Calculated properties

| crystal | symmetry | system | functional | remark | result | experiment |
|---|---|---|---|---|---|---|
| CaV2O4 | Fd-3m | - | DFT (PBEsol) | - | largest single-site spin moment (m_max) 1.605 Bohr magnetons | CaV2O4 (antiferromagnetic low-temperature phase, P21/c): ordered moment 1.06 μB (for V, neutron powder diffraction) |
| CdMnSn | P4/nmm, #129 | - | HSE06 hybrid DFT | not the ground state | largest single-site spin moment (m_max) 4.180 Bohr magnetons | - |
| CaMnSi2O6 | R-3, #148 | ε_[11-20] = -1%, uniaxial | DFT-LDA | - | largest single-site spin moment (m_max) 4.557 Bohr magnetons | - |
| NiAu2F8 | C2/m | - | BEEF-vdW | - | largest single-site spin moment (m_max) 1.668 Bohr magnetons | - |
| YCrF6 | R-3, #148 | -1.5% isotropic strain within the (0001) plane | WC | - | largest single-site spin moment (m_max) 2.689 Bohr magnetons | - |
| V3SnO8 | Immm, #71 | - | HSEsol | - | largest single-site spin moment (m_max) 0.888 Bohr magnetons | - |
| MnNiO2 | Cmmm, #65 | at a pressure of 8 GPa | HSE06 hybrid DFT | - | largest single-site spin moment (m_max) 4.390 Bohr magnetons | - |
| GdScO3 | Pnma, #62 | ε_[100] = +1%, uniaxial | B1WC | - | largest single-site spin moment (m_max) 6.833 Bohr magnetons | - |
| CoCu2In2 | P3m1, #156 | - | BLYP | doubtful | largest single-site spin moment (m_max) 0.871 Bohr magnetons | - |
| SmBi2O4Br | P4/mmm | - | HISS | - | largest single-site spin moment (m_max) 4.955 Bohr magnetons | - |
| NaMoIn2F6 | Fm-3m, #225 | - | r²SCAN+rVV10 | - | largest single-site spin moment (m_max) 1.954 Bohr magnetons | - |
| DySBr | Pmmn, #59 | - | HSE06+D3(BJ) | - | largest single-site spin moment (m_max) 4.990 Bohr magnetons | - |
| ZrVBr6 | P-31m | at 3 GPa | LDA+U | - | largest single-site spin moment (m_max) 2.495 Bohr magnetons | - |
| NiRe2O8 | P-3m1, #164 | +2% isotropic strain within the (0001) plane | LDA+U | - | largest single-site spin moment (m_max) 1.789 Bohr magnetons; energy difference ΔE with respect to the unstrained lattice 3.705 meV atom⁻¹; mean biaxial stress (tension positive) 2.001 GPa | - |
| Ba3NiO4 | R-3c, #167 | - | RS-DDH | - | largest single-site spin moment (m_max) 1.466 Bohr magnetons | - |
| CuMg2As2O8 | P-1, #2 | - | HSE06 hybrid DFT | - | largest single-site spin moment (m_max) 0.747 Bohr magnetons | - |
| VGaF6 | R-3, #148 | +2.25% biaxial strain parallel to (0001), zero out-of-plane strain | LDA+U | - | largest single-site spin moment (m_max) 1.845 Bohr magnetons | - |
| CoHgC4N4Se3S | P1, #1 | - | PBEsol+SOC | - | largest single-site spin moment (m_max) 2.419 Bohr magnetons; maximum absolute local orbital moment 0.145 Bohr magnetons | - |
| GdGa3O6 | C2/m, #12 | - | mBEEF | - | largest single-site spin moment (m_max) 6.821 Bohr magnetons | - |
| Lu6CoO12 | R-3 | - | HSE06 hybrid DFT | doubtful: the run may have ended in a false, metastable or unconverged electronic or spin state | largest single-site spin moment (m_max) 2.085 Bohr magnetons | - |
| paramontroseite VO2 | Pnma | +1.8% shear strain between [001] and [100] | HISS | - | largest single-site spin moment (m_max) 0.875 Bohr magnetons; energy difference ΔE with respect to the unstrained lattice 0.544 meV atom⁻¹; τ 0.926 GPa | - |
| FeTaO4 | I-4m2, #119 | - | DFT (PBEsol) | - | largest single-site spin moment (m_max) 3.622 Bohr magnetons | FeTaO4 (P42/mnm): ordered moment 2.96 μB (for Fe, 77 K) |
| AcCuTeO6 | P312, #149 | shear strain of +3.6% between the [11-20] and [0001] directions | PBEsol0 | - | largest single-site spin moment (m_max) 1.020 Bohr magnetons | - |
| NaIrF6 | R-3 | - | HSE06 hybrid DFT | - | largest single-site spin moment (m_max) 1.397 Bohr magnetons | - |